Simulation summary

With PBE, we obtain for L12 ZrIr3 (Pm-3m) a volume of 16 Å³/atom. When it is measured, the volume is 15.33 Å³/atom (diffraction). Calculations on orthorhombic LiFe2NbO6 (Fdd2) with r2SCAN+U yield an energy of formation of -2.1 eV/atom. With r2SCAN, we obtain for hexagonal Mg3MnH7 (P6_3/mmc) a net moment of 0.0 μB/atom. With r2SCAN+rVV10, we obtain for tetragonal VWNF5 (P4cc) a largest atomic moment of 1.89 μB, a magnetisation of 0.21 T, a size of the spin polarisation at Fermi level of 16 % and a lead of parallel spins over the best other order of 12 meV per magnetic atom. Calculations on rhombohedral CaPtF6 (R-3) with PBE yield a bulk modulus of 12 GPa. With r2SCAN, we obtain for orthorhombic LiScTiO4 (Cmcm) a theoretical band gap of 3.8 eV. Calculations on monoclinic Na2BeCl4 (P2_1/m) with PBE yield a net moment of 0.0 μB/atom. Calculations on hexagonal Mn3Fe3Si2P (P-62m) with PBE yield a density of 6.57 g/cm³, an energy above competing phases of 4 meV/atom, a cohesive energy of 4.79 eV/atom and a states at Fermi level of 0.50 per eV per atom. Calculations on CsAg2VS4 (I-42m) with PBE yield a net moment of 0.0 μB/atom. Calculations on monoclinic K2SnBr6 with r2SCAN+rVV10 yield an energy to give off solid Br of 0.88 eV per atom and a mass that the first step gives off as Br of 23.6 %. With PBE, we obtain for orthorhombic Sr2CdAs2 (Cmc2_1) a net moment of 0.0 μB/atom. With r2SCAN+U, we obtain for SrNiSi2O6 (I4/m) a volume of 13 Å³/atom. Calculations on monoclinic LiGaSi2O6 (C2) (temperature: 800) with PET-MAD, by heating in classical dynamics yield a temperature of its mean structure's first change of symmetry in dynamics under a universal potential of 75 K. Calculations on Zr3RhIr2Sn3 (P-62c) with r2SCAN yield a density of 10.81 g/cm³, a cohesive energy of 6.02 eV/atom and a states at Fermi level of 0.411 per eV per atom. Calculations on cubic SrH2 (Fm-3m) with r2SCAN yield an electronic permittivity by r2SCAN of 3.39. With BEEF-vdW, we obtain for zavaritskite (BiOF) (compare: structure) a formation energy in BEEF-vdW of -1.875 eV per atom, a spread of the formation energy over BEEF-vdW's ensemble of 0.208 eV per atom, a spread of the energy above the lower structure in its try's report of 18 meV per atom and a share of the ensemble in which it lies below the lower structure in its try's report of 30 %. With a learned potential, on a structure that the potential relaxed and DFT didn't, we obtain for monoclinic NaLaAlF7 (P2_1) a volume by a learned potential, on a structure that it relaxed and DFT didn't of 12.74 Å³ per atom, a formation energy by a learned potential, on a structure that it relaxed and DFT didn't of -3.956 eV per atom and an energy above rivals by a learned potential, on a structure that it relaxed and DFT didn't of 39 meV per atom. Calculations on orthorhombic SrV2O6 (Pmn2_1) with HSE06 yield a theoretical least direct gap of 4.55 eV. With the RPA on formation and cohesion (on PBEsol's orbitals), we obtain for BaBi2 (P21/m) a formation energy by the RPA of -0.76 eV per atom and a cohesive energy by the RPA of 3.02 eV per atom. With HSE06, we obtain for Cs2AgCl4 (P21/m) a volume of 39 Å³/atom. Calculations on cubic Cs2NaLaBr6 with HSEsol yield a theoretical band gap of 5.5 eV. Calculations on orthorhombic YMgAl (Imma) with r2SCAN yield a volume of 23 Å³/atom. With r2SCAN+rVV10, we obtain for monoclinic Mg2ZrBr6 (P2_1/m) a theoretical band gap of 0.5 eV. Calculations on orthorhombic NaZnN (Cmme) with r2SCAN yield an energy of formation of -0.1 eV/atom. Calculations on tetragonal CuMnS2 (I-42d) with r2SCAN yield a density of 4.00 g/cm³, an energy above competing phases of 14 meV/atom, a cohesive energy of 3.95 eV/atom and a states at Fermi level of 0.45 per eV per atom. Calculations on cubic Ag3TaTe4 (P-43m) with r2SCAN+rVV10 yield a net moment of 0.0 μB/atom. With r2SCAN, we obtain for ThMn2SnC (Cmcm) a volume of 18 Å³/atom. With PBE, we obtain for tetragonal HoAu3 (I4/mmm) an energy of formation of -0.7 eV/atom. With r2SCAN+rVV10, we obtain for InAlP2 (I-42d) a density of 3.72 g/cm³ and a cohesive energy of 3.91 eV/atom. With r2SCAN+rVV10, we obtain for orthorhombic CsNiPdF5 (Imma) a bulk modulus of 54 GPa. With HSE06, we obtain for orthorhombic BeSiF6 (Imm2) a net moment of 0.0 μB/atom. Calculations on monoclinic Co2O3 (C2/m) with PBE+U yield an energy of formation of -1.1 eV/atom.